## KTaO3 in Pm-3m
PBEsol0 results
computed band gap: 4.16 eV
measured: band gap = 3.5 eV (powder, diffuse reflectance)

## orthorhombic NiAu5 in Cmmm, no. 65
r2SCAN+rVV10 results
computed band gap: 0.00 eV

## tetragonal Hf3TaC4 in I4/mmm, no. 139
HSE06 hybrid DFT results
computed band gap: 0.00 eV

## tetragonal NbTi3Ge2 in I4mm, no. 107
vdW-DF3-opt2 results
computed band gap: 0.00 eV

## trigonal Au2ZnGa2 in P-3m1, no. 164, in the unit cell of Pt2ZnGa2
MS0 results
computed band gap: 0.00 eV

## tetragonal ZrVW2 in P4/mmm, no. 123
HSE12 results
computed band gap: 0.00 eV

## orthorhombic ZrB in Cmcm, no. 63
r2SCAN meta-GGA results
computed band gap: 0.00 eV
measured: ZrB (cubic, Fm-3m): band gap = 0 eV (a metal, no gap)

## trigonal Y2Zn6Sn in P-3m1, no. 164
HISS results
computed band gap: 0.00 eV

## zinc-blende ZnS in F-43m, -2% biaxial strain in the (110) plane
r2SCAN meta-GGA results
computed band gap: 2.73 eV
measured: unstrained ZnS (β, F-43m): band gap = 3.54 eV (300 K)

## B4N2AsP in Pm
optPBE-vdW results
computed band gap: 0.00 eV

## tetragonal MoAgNi2 in I4/mmm, no. 139
LAK results
computed band gap: 0.00 eV

## α-Ga2O3 in R-3c, +3% biaxial strain in the (10-10) plane
HSEsol results
computed band gap: 3.92 eV
measured: unstrained Ga2O3 (α, corundum, R-3c): band gap = 5.1 eV